Simulation summary

GeSi2Sn (Pm, No. 6) (+1.5% biaxial strain in the (010) plane) was studied in r²SCAN, where its lowest optical phonon at the zone centre (negative if imaginary) equals 50.18 cm⁻¹. K2NiO2 (I4/mmm, No. 139) (-2% biaxial strain in the (001) plane) was studied in PBEsol, where its lowest optical phonon at the zone centre (negative if imaginary) equals 91.51 cm⁻¹. CNb2Sb MAX phase was studied in r²SCAN, where its lowest optical phonon at the zone centre (negative if imaginary) equals 87.14 cm⁻¹. BiO6SbSr (P312, No. 149) (at 5 GPa) was studied in PBEsol, where its lowest optical phonon at the zone centre (negative if imaginary) equals 98.00 cm⁻¹, its mean electronic relative permittivity equals 4.034, its long-wavelength refractive index (mean over directions) equals 2.008 and its birefringence (extraordinary less ordinary index) equals -0.259. As measured, AlInP2 (alloy, F-43m) has a refractive index of 2.9251 (film, at 1735.21 nm, spectroscopic ellipsometry at 1.735 µm). Within PBEsol, AlInP2 (P3m1, No. 156) (+1% biaxial strain in the (11-20) plane) is found to have a lowest optical phonon at the zone centre (negative if imaginary) of 74.30 cm⁻¹, a mean electronic relative permittivity of 9.444 and a long-wavelength refractive index (mean over directions) of 3.073. Within MACE-MPA-0 (machine-learned potential), MnP-type IrSi (+6.75% shear strain between [100] and [010]) is found to have a lowest optical phonon at the zone centre (negative if imaginary) of 60.51 cm⁻¹. Within PBE, a free-standing 2D crystal of Cl2Ni (on the lattice of ZnCl2) is found to have a lowest optical phonon at the zone centre (negative if imaginary) of 155.3 cm⁻¹. Within SevenNet-0 (machine-learned potential), CaO6PbZr2 (P4mm, No. 99) is found to have a lowest optical phonon at the zone centre (negative if imaginary) of -46.09 cm⁻¹. γ-BrCu (+2% biaxial strain in the (111) plane) was studied in r²SCAN, where its lowest optical phonon at the zone centre (negative if imaginary) equals 122.4 cm⁻¹. AlI3O9 (P6_3, No. 173) was studied in PBEsol, where its lowest optical phonon at the zone centre (negative if imaginary) equals 75.21 cm⁻¹, its mean electronic relative permittivity equals 4.465, its long-wavelength refractive index (mean over directions) equals 2.113 and its birefringence (extraordinary less ordinary index) equals -0.077. A free-standing 2D crystal of BP was studied in RPBE, where its lowest optical phonon at the zone centre (negative if imaginary) equals 288.6 cm⁻¹. Within MACE-MPA-0 (machine-learned potential), HfN2W (P-6m2, No. 187) is found to have a lowest optical phonon at the zone centre (negative if imaginary) of 87.20 cm⁻¹. Within PBE, AsBrCd2 (P3m1, No. 156) is found to have a lowest optical phonon at the zone centre (negative if imaginary) of 28.42 cm⁻¹. Within PBEsol, Ge4N8SiZr (R3m, No. 160) is found to have a lowest optical phonon at the zone centre (negative if imaginary) of 142.6 cm⁻¹, a mean electronic relative permittivity of 7.557 and a long-wavelength refractive index (mean over directions) of 2.749. A sheet of AlGa5Se6 (+1.5% biaxial strain in its plane) was studied in PET-MAD-S 1.6+D3(BJ) (machine-learned potential), where its lowest optical phonon at the zone centre (negative if imaginary) equals 55.24 cm⁻¹. Within SevenNet-l3i5+D3(BJ) (machine-learned potential), MgSe3Ti (P4mm, No. 99) is found to have a lowest optical phonon at the zone centre (negative if imaginary) of -47.63 cm⁻¹. Within LDA, AlAs3BGa (P3m1, No. 156) is found to have a lowest optical phonon at the zone centre (negative if imaginary) of 58.51 cm⁻¹. HfN2Zr (P4/mmm, No. 123) (-1% uniaxial strain along [100]) was studied in rev-vdW-DF2, where its lowest optical phonon at the zone centre (negative if imaginary) equals 177.3 cm⁻¹. Within MACE-MPA-0 (machine-learned potential), CFe2Ti (Fm-3m, No. 225) is found to have a lowest optical phonon at the zone centre (negative if imaginary) of -43.52 cm⁻¹. Li3ScSrTe4 (P-43m, No. 215) was studied in SevenNet-0+D3(BJ) (machine-learned potential), where its lowest optical phonon at the zone centre (negative if imaginary) equals 33.45 cm⁻¹. BC7Rb (Amm2, No. 38) was studied in PET-OMAD-S (machine-learned potential), where its lowest optical phonon at the zone centre (negative if imaginary) equals 58.75 cm⁻¹. Within PET-MAD-S 1.6 (machine-learned potential), a free-standing 2D crystal of S4SnZr (+1.6% uniaxial strain in its plane, at right angles to a shortest lattice vector) is found to have a lowest optical phonon at the zone centre (negative if imaginary) of 55.99 cm⁻¹. fluorite-type PtAl2 (Fm-3m) (+1% biaxial strain in the (001) plane) was studied in MACE-MPA-0 (machine-learned potential), where its lowest optical phonon at the zone centre (negative if imaginary) equals 218.1 cm⁻¹. chalcopyrite AgInS2 (I-42d, No. 122) (-3% biaxial strain in the (110) plane) was studied in r²SCAN, where its lowest optical phonon at the zone centre (negative if imaginary) equals 25.56 cm⁻¹. tetragonal chalcocite (Cu2S) was studied in PBEsol, where its lowest optical phonon at the zone centre (negative if imaginary) equals 53.09 cm⁻¹. Cl3PSr3 (Pm-3m, No. 221) was studied in PBEsol, where its lowest optical phonon at the zone centre (negative if imaginary) equals 56.80 cm⁻¹, its mean electronic relative permittivity equals 4.462, its long-wavelength refractive index (mean over directions) equals 2.112 and its birefringence (extraordinary less ordinary index) equals 0.000. Al2RuTi (Fm-3m, No. 225) was studied in PBEsol, where its lowest optical phonon at the zone centre (negative if imaginary) equals 145.7 cm⁻¹. Rb3Cl2I (P-6m2) (on the lattice of K3Cl2I) was studied in MACE-MPA-0+D3(BJ) (machine-learned potential), where its lowest optical phonon at the zone centre (negative if imaginary) equals 59.16 cm⁻¹. VTaO4 (P-4m2) was studied in PBEsol, where its lowest optical phonon at the zone centre (negative if imaginary) equals -119.2 cm⁻¹. Ga4SSe3 (P3m1, No. 156) was studied in PBE+D3(BJ), where its lowest optical phonon at the zone centre (negative if imaginary) equals 21.15 cm⁻¹. Within PBEsol, BaNbO6SrZr (Pmmm, No. 47) is found to have a lowest optical phonon at the zone centre (negative if imaginary) of -52.96 cm⁻¹. Within PBEsol, BeCd3S2Se2 (P3m1, No. 156) is found to have a lowest optical phonon at the zone centre (negative if imaginary) of 26.26 cm⁻¹.